First-principles data

* lead zirconium tin oxide Pb₂ZrSnO₆ (No. 8): SevenNet-0+D3(BJ) (machine-learned potential) lowest zone-center optical phonon frequency (negative if imaginary) -84.51 cm⁻¹
* Li-Zr-Nb-Ag compound LiZrNbAg (No. 25), (100) biaxial strain, ε = +1%: DFT (PBE) distance from Li to its farthest first-shell neighbor 3.265 angstrom, ε_⊥ (normal to the (100) plane) -0.596 %
* Zr3NbC4 (R-3m), +2% biaxial strain in the (0001) plane: DFT (PBEsol) DOS near E_F (about ±0.2 eV) 0.279 states/eV per atom, E_strain 15.40 meV/atom, average in-plane stress (σ_xx + σ_yy)/2 (tensile > 0) 9.946 GPa
* Ge1 Hf2 O6 (No. 164): DFT (r2SCAN) calculated lowest direct bandgap 2.805 eV
* bismuth antimonide Bi₅Sb₃ (No. 160), P = 3 GPa: PBE+rVV10L volume 31.9 Å³ per atom
* zinc-blende SiGe (No. 216): MACE-MPA-0 (machine-learned potential) volume 21.7 Å³ per atom
* SnO2 (P-3m1): DFT (LDA) volume 12.9 Å³ per atom [observed: SnO2 (P42/mnm): volume = 11.91 Å³/atom (diffraction)]
* Bi1 I1 In1 P1, nanosheet: DFT (PBEsol) in-plane ⟨Y_2D⟩ 46.24 N/m
* calcium chloride, nanosheet, -3% in-plane uniaxial strain perpendicular to the shortest lattice vector: DFT (LDA) effective mass of electrons 0.88 m0
* CdI2-type manganese diiodide, P = 2 GPa: DFT (LDA) (remark: not the ground state; without LO-TO splitting) maximum zone-center phonon frequency (no LO-TO splitting) 201 cm⁻¹
* aluminum gallium phosphide AlGa₅P₆ (No. 8), +2% biaxial strain parallel to (100), zero out-of-plane strain: GFN1-xTB (tight binding) E_strain 9.009 meV/atom, average in-plane stress (σ_xx + σ_yy)/2 (tensile > 0) 3.085 GPa
* ZrTiCu2 (Cm), +0.5% uniaxial strain along [001]: DFT (PBEsol) distance from Ti to its farthest first-shell neighbor 3.225 angstrom, ⟨ε_⊥⟩ -0.518 %
* silicon dioxide (No. 180), P = 6 GPa: DFT (PBEsol) calculated VBM–CBM gap 5.68 eV [observed: SiO2 (α-quartz, P3121) at ambient pressure: band gap = 8.9 eV]
* C1 Ge1 Si2 (No. 122), (001) biaxial strain, ε = +2%: DFT (r2SCAN) length of lattice vector a 5.070 angstrom, c-axis lattice parameter 9.495 angstrom, density 3.831 g/cc, average nearest-neighbor distance ⟨d_NN⟩ 2.066 angstrom, minimum first-shell distance around C 1.963 angstrom, distance from C to its farthest first-shell neighbor 1.963 angstrom
* tungsten molybdenum nitride WMo₂N₃ (No. 12): MACE-MPA-0 (machine-learned potential) volume 9.9 Å³ per atom
* Ba3CaCo2O6 (Cm): PBE+U length of lattice vector a 13.40 angstrom, lattice constant b 4.165 angstrom, c-axis lattice parameter 7.420 angstrom, conventional unit cell angle β 106.1 °
* Cl4 I1 K5 (No. 166), P = 1 GPa: DFT (PBEsol) static ε_r 4.9
* zinc-blende SnGe: DFT (PBEsol) volume 28.5 Å³ per atom
* anti-CdI2-type argentous oxide: DFT (PBEsol) DOS near E_F (about ±0.2 eV) 0.627 states/eV per atom, average v_F 3.878 10⁵ m/s
* C2 Ge1 Si2 Sn1 (No. 156): rev-vdW-DF2 DOS near E_F (about ±0.2 eV) 0.305 states/eV per atom
* SnSi4C5 (P3m1): DFT (PBEsol) hole effective mass (harmonic mean over directions) 0.601 m0
* barium strontium zirconium oxide BaSrZr₂O₆ (No. 38), (001) biaxial strain, ε = +1.2%: SevenNet-0 (machine-learned potential) volume 15.3 Å³ per atom
* Hg3Zn3S5Se (P3m1): WC heat of formation -0.46 eV per atom
* yttrium scandium aluminum nitride Y₆ScAlN₈ (No. 10): DFT (PBEsol) (remark: doubtful: the gap is so narrow that the bands may be crossed or inverted) calculated lowest direct bandgap 0.105 eV
* boron nitride, nanosheet: DFT (PBEsol) calculated VBM–CBM gap 4.65 eV
* magnesium zinc tin oxide MgZn₄SnO₆ (No. 156): DFT (PBE) volume 13.3 Å³ per atom
* Cd1 In2 Mg2 O8 Si1 (No. 8), (001) biaxial strain, ε = -1.6%: DFT (PBE) (remark: doubtful) hole effective mass (harmonic mean over directions) 2.123 m0
* BaCaHf2O6 (P4/mmm): mBJ effective mass of electrons 0.60 m0
* C1 Na6 Te1 (No. 47): DFT (PBEsol) DOS near E_F (about ±0.2 eV) 0.261 states/eV per atom
* Al1 B2 N3 (No. 42): DFT (LDA) volume 10.5 Å³ per atom
* magnesium cadmium oxide MgCd₇O₈ (No. 156): DFT (PBE) density 5.905 g/cc, average nearest-neighbor distance ⟨d_NN⟩ 2.181 angstrom, length of lattice vector a 3.621 angstrom, c-axis lattice parameter 23.26 angstrom, avg. NN distance at the Cd site (4 neighbors) 2.222 angstrom
* magnesium zinc oxide MgZn₃O₄ (No. 156), (0001) biaxial strain, ε = +0.5%: DFT (PBEsol) E_strain 0.254 meV/atom, average in-plane stress (σ_xx + σ_yy)/2 (tensile > 0) 1.032 GPa